Calculated properties

Within GFN1-xTB (tight binding), SnGe9Si6 [P3m1] (-0.5% uniaxial strain along [0001]) is found to have an elastic strain energy of 0.220 meV atom⁻¹ and a uniaxial stress σ (positive in tension) of -0.606 GPa. Within GGA-PBE, a two-dimensional structure of GaTe (+0.75% biaxial strain in its plane) (remark: doubtful) is found to have an electron band mass of 0.29 m₀. NaMn2O4 [Pnma] was studied in PBE+U, where its volume equals 10.6 Å^3/atom. Nb2CN [P4/mmm] (+3% shear strain between [001] and [110]) was studied in optB88-vdW, where its ⟨vF⟩ equals 7.428 10⁵ m/s, its elastic strain energy equals 4.039 meV atom⁻¹ and its tangential stress equals 3.928 GPa. A sheet of GaSe was studied in GGA-PBEsol, where its E_vac − E_CBM equals 3.78 eV. Sc2RuBiO6 [R3] was studied in GGA-PBE, where its near-Fermi-level density of states (DOS, window half-width ≈ 0.2 eV) equals 0.454 states/eV per atom, its spin polarisation of the electronic states near the Fermi level equals -97.02 % and its highest spin moment of any atom equals 0.754 Bohr magnetons. ScYN2 [C2/m] was studied in PET-OMAD-S (machine-learned potential), where its frequency of the lowest Γ-point optical mode (negative values denote imaginary frequencies) equals 135.6 1/cm. ZrTa2Fe [P4/mmm] was studied in LDA, where its volume equals 16.4 Å^3/atom. Pb3C2Ge [P3m1] (at 3 GPa) was studied in GGA-PBEsol, where its lattice parameter a equals 3.636 Å, its lattice constant c equals 21.94 Å, its crystal density equals 9.492 g/cm^3, its ⟨dNN⟩ equals 2.399 Å, its shortest Pb–neighbor distance in the first coordination shell equals 2.242 Å and its longest Pb bond length in the first coordination shell equals 2.973 Å. Within GGA-PBEsol, HfNbN2 [P-6m2] (at 10 GPa) is found to have a lattice parameter a of 2.990 Å, a lattice constant c of 5.440 Å, a crystal density of 11.81 g/cm^3, a ⟨dNN⟩ of 2.187 Å, a shortest Hf–neighbor distance in the first coordination shell of 2.219 Å and a longest Hf bond length in the first coordination shell of 2.219 Å. Within MEAM (force field), Fe6CoNi5 [P4/mmm] is found to have a volume of 11.5 Å^3/atom. Experiment gives SrRuO3 (perovskite, Pnma) an ordered moment of 1.4 μB (for Ru, neutron diffraction). cubic SrRuO3 [Pm-3m] was studied in revPBE, where its density of states at the Fermi energy equals 0.531 states/eV per atom, its spin polarisation of the electronic states near the Fermi level equals 5.56 % and its highest spin moment of any atom equals 1.001 Bohr magnetons. VIrSi2 [Pmc2_1] (-3% biaxial strain in the (001) plane) was studied in GGA-PBEsol, where its near-Fermi-level density of states (DOS, window half-width ≈ 0.2 eV) equals 0.578 states/eV per atom, its elastic strain energy equals 20.72 meV atom⁻¹ and its half-trace of the in-plane stress tensor (compression negative) equals -8.053 GPa. Within GGA-PBEsol, AuCuSn2 [P3m1] (-2% uniaxial strain along [0001]) is found to have a near-Fermi-level density of states (DOS, window half-width ≈ 0.4 eV) of 0.331 states/eV per atom. Y2GaN3 [I4/mmm] was studied in GGA-PBEsol, where its volume equals 13.1 Å^3/atom. SrClI [F-43m] was studied in r²SCAN, where its electron band mass equals 0.62 m₀. Within LDA, Cs2LiIrC6N6 [Fm-3m] (+3.6% biaxial strain in the (001) plane, other dimensions held) is found to have a calculated direct gap Eg,dir of 5.420 eV. AlMoGeN [P-6m2] (at 1.5 GPa) was studied in rev-vdW-DF2, where its lattice parameter a equals 2.870 Å, its crystal density equals 6.347 g/cm^3, its ⟨dNN⟩ equals 2.362 Å and its mean bond length between the Mo site and its 3 nearest neighbours equals 2.086 Å. Within GGA-PBEsol, GeSiO4 [I41/a] (on the lattice of ZrSiO4) is found to have a calculated direct gap Eg,dir of 0.769 eV. Within PET-OMAD-S+D3(BJ) (machine-learned potential), TaNb2VO10 [Pm] (+1.5% uniaxial strain along [100]) is found to have an elastic strain energy of 1.094 meV atom⁻¹ and a uniaxial stress σ (positive in tension) of 2.001 GPa. Cu6GaSi [Pmm2] was studied in GGA-PBEsol, where its crystal density equals 8.433 g/cm^3, its ⟨dNN⟩ equals 2.525 Å, its lattice parameter a equals 4.123 Å, its b-axis lattice constant equals 5.132 Å, its lattice constant c equals 4.459 Å and its mean bond length between the Si site and its 12 nearest neighbours equals 2.542 Å. Within r²SCAN, RuAl2B6 [R-3m] (R-3m order with 58% unlike pairs) is found to have a volume of 8.5 Å^3/atom. Within PBE+D3(BJ), TaMoS2Se2 [P-6m2] (+3% biaxial strain in the (0001) plane) (remark: doubtful: the average over energy may be far from the value at the Fermi level itself, and can even change the other way) is found to have a near-Fermi-level density of states (DOS, window half-width ≈ 0.2 eV) of 0.437 states/eV per atom. Within rSCAN, Fe3GaC [Pm-3m] (spins ferromagnetic) is found to have a near-Fermi-level density of states (DOS, window half-width ≈ 0.4 eV) of 0.778 states/eV per atom, a spin polarisation of the electronic states near the Fermi level of -27.83 % and a highest spin moment of any atom of 1.929 Bohr magnetons. PbNiCo2O4 [P2/m] was studied in GGA-PBE, where its volume equals 11.4 Å^3/atom. Within GGA-PBE, Ni2Cu2In3Sn [Pmm2] is found to have a ΔHf of -0.02 eV per atom. Within MACE-MPA-0 (machine-learned potential), ScTiO3 [R-3c] is found to have a volume of 10.9 Å^3/atom. In the lab, unstrained InSe (P63/mmc) shows a = 4, c = 16.62 Å (powder, X-ray diffraction). In the lab, unstrained InSe (hexagonal, P63/mmc) shows a density of 5.55 g/cm³. beta-InSe (-4.5% biaxial strain in the (0001) plane) was studied in PBE+D3(BJ), where its lattice parameter a equals 3.852 Å, its lattice constant c equals 17.22 Å, its crystal density equals 5.818 g/cm^3, its ⟨dNN⟩ equals 2.623 Å, its shortest In–neighbor distance in the first coordination shell equals 2.623 Å and its longest In bond length in the first coordination shell equals 2.782 Å. Within HSE06@PBE, Na2TaNbO6 [R3] is found to have a calculated direct gap Eg,dir of 4.568 eV. Experimentally, La7Rh3 (P63mc) has a band gap of 0 eV (D10_2, a metal, no gap). Within HSE03, La7Rh3 [P63mc] is found to have a calculated band gap of 0.00 eV. Ag2PbGeO4 [P-3m1] was studied in SevenNet-l3i5 (machine-learned potential), where its elastic stiffness constant C44 equals 9.16 GPa. Within AM05, LiGaGe [P6_3mc] (-1% biaxial strain in the (0001) plane) (remark: doubtful) is found to have a near-Fermi-level density of states (DOS, window half-width ≈ 0.2 eV) of 0.061 states/eV per atom.